Benchmark for CsSi(P2O7)F (P21)

Volume
- calculated, r2SCAN: 14.59 Å³/atom
- expt.: 14.29 Å³/atom (200 K, diffraction)